Calculated properties

Q: What does GGA-PBE give for GaAl5AsP5 (Pmm2)?
A: The average electron effective mass is 0.32 mₑ.

Task: estimate the GGA-PBEsol result for FeCo₂(0001) (#164) (6.2 Å film).
Answer: E_vac − E_F 5.03 eV

Q: What does GGA-PBE give for Li₂NiIn (#216)?
A: The density of states within about 0.4 eV of the Fermi energy is 0.439 states/eV per atom.

Task: estimate the GGA-PBE result for sinoite (disilicon dinitride oxide).
Answer: crystallographic density D_x 2.730 g cm⁻³, average nearest-neighbor distance 1.677 Å, cell parameter a 8.966 Å, b 5.550 Å, c 4.898 Å and mean interatomic distance between silicon and its 4 nearest neighbouring atoms 1.714 Å
Experiment gives Si2N2O (Cmc21) a density of 2.8 g/cm³ (theoretical (fully dense) density) and a = 8.843, b = 5.473, c = 4.835 Å (diffraction, on the paper's own axes).

Q: What does HSE give for hafnium titanate (#119) (under -1.6% of biaxial strain in the (001) plane)?
A: The calculated largest gap near E_F is 3.896 eV and the calculated energy separation between the highest filled and lowest empty states is 3.896 eV.
In the lab, HfTiO4 (orthorhombic, Pbcn) shows an optical gap of 3.42 eV (film, annealed, indirect allowed transition, XPS Hf:Ti 0.38:0.62, optical absorption).

Task: estimate the r²SCAN+D4 result for AgTeSe₂ (#139) (remark: doubtful: the cell and its end members may not have kept one structure).
Answer: E_mix (ref. AgTe₃ and AgSe₃, both Im3̄m) -29.44 meV per atom

Q: What does PBE+rVV10L give for ilmenite-type magnesium metagermanate(0001) (4.6 Å film) (remark: doubtful: it includes the strain energy of another functional's geometry)?
A: The surface energy σ is 1.18 J/m².

Q: What does GGA-PBEsol give for Ta at the Hf position in Hf₂TiN₃ (#71) (25% Ta)?
A: The density of states within about 0.4 eV of the Fermi energy is 0.385 states/eV per atom.